First-principles data

## Ca3Si2O7 (Ima2)
evGW0 results
calculated band gap: 8.13 eV

## Ba1 Bi1 Gd1 O6 Sr1 (P-1)
HSE06 results
calculated band gap: 3.54 eV

## Ga1 O6 Ta1 Ti1 (P42nm)
HSE06 results
calculated band gap: 3.51 eV

## LaRh3Sb2 (C2/m)
r2SCAN results
calculated band gap: 0.00 eV

## K2 Na1 O3 Tl1 (P21/c)
r2SCAN results
calculated band gap: 1.72 eV

## As2 In2 O1 Rb2 (C2/m)
DD-r²SCANH with spin-orbit coupling results
calculated band gap: 1.92 eV

## Heusler Co2MnGe
r2SCAN results
calculated band gap: 0.00 eV
experimental value: band gap 0 eV (L21 Heusler, metallic, no gap)

## B1 Rh3 Zr1 (Pm-3m)
r2SCAN results
calculated band gap: 0.00 eV

## As1 Cr1 S3 (P-1)
HSE06 results
calculated band gap: 1.28 eV

## Au1 O6 Sm3 (P-1)
DD-r²SCANH results
remark: 4f levels left out
calculated band gap: 4.11 eV

## CdSb-type ZnAs
HSE06 results
calculated band gap: 0.91 eV
experimental value: band gap 0.9 eV (diffuse reflectance)

## scheelite-type ZrGeO4
r2SCAN results
calculated band gap: 4.60 eV

## perovskite BaZrS3 (Pnma)
HSE06 results
calculated band gap: 1.80 eV
experimental value: band gap 1.78 eV (powder, diffuse reflectance)

## Y4AlN3 (P63/mmc)
r2SCAN results
calculated band gap: 0.00 eV

## Ruddlesden-Popper Ba2PbO4 (I4/mmm)
B3LYP results
calculated band gap: 2.66 eV
experimental value: band gap 1.7 eV (tetragonal, powder)

## La3 O2 Sn1 (I4/mmm)
r2SCAN results
calculated band gap: 0.00 eV

## Ga2 Mg1 N4 Sn1 (I-42m)
rev-vdW-DF2 results
calculated band gap: 1.15 eV

## Cd2 S1 Se1 (P3m1)
HSE06+D3 results
calculated band gap: 1.78 eV

## TlMn2S4 (P2/m)
HSEsol results
calculated band gap: 0.00 eV

## stannite Cu2CdSiTe4 (I-42m)
an optimally tuned hybrid with spin-orbit coupling results
calculated band gap: 1.25 eV

## Cl1 Hg2 P3 (C2/c)
HSE06 results
calculated band gap: 1.74 eV

## O3 Rh1 Sr2 (Immm)
HSE06 results
calculated band gap: 1.37 eV

## O8 Sn1 Zr3 (P-43m)
HSE06 results
calculated band gap: 5.78 eV

## PbSiO4 (I-4)
r2SCAN results
calculated band gap: 2.33 eV

## Hg3In4S (R-3m)
r²SCAN+rVV10 results
calculated band gap: 0.00 eV

## Ca1 Nb1 O4 (P-1)
DD-r²SCANH with spin-orbit coupling results
calculated band gap: 5.99 eV

## Al7 In1 N8 (Cm)
HSE06 results
calculated band gap: 4.57 eV

## Ba2 Cl1 P7 (P21/m)
HSE06 results
calculated band gap: 2.29 eV

## Ca1 Li1 Sb1 (Pnma)
DD-RSH-CAM with spin-orbit coupling results
calculated band gap: 1.17 eV

## Al1 In1 N2 (Pna21)
DD-RSH-CAM with spin-orbit coupling results
calculated band gap: 3.18 eV
experimental value: Al0.5In0.5N (alloy, wurtzite, P63mc): optical gap 2.56 eV (film, sputtered on sapphire, degenerate n-type 10^20-10^21 cm-3, Burstein-Moss shifted)

## Ba2ZrS4 (I4/mmm)
DD-r²SCANH with spin-orbit coupling results
calculated band gap: 1.73 eV

## Y2CuSe (R-3m)
HSE06 results
calculated band gap: 0.00 eV